First-principles data

compound	space group	observed	theory	volume [Å³/atom]
Br3 Cl5 Zr2	P1	-	LDA	27
Sn3SiGe4	P-43m	-	GFN1-xTB (tight binding)	27
ilmenite-type calcium stannate	-	volume = 13.29 Å³/atom (diffraction)	PBEsol+D3	13
carbon	R-3m	C (Fd-3m): volume = 5.67 Å³/atom (293 K, diffraction)	r2SCAN+rVV10	9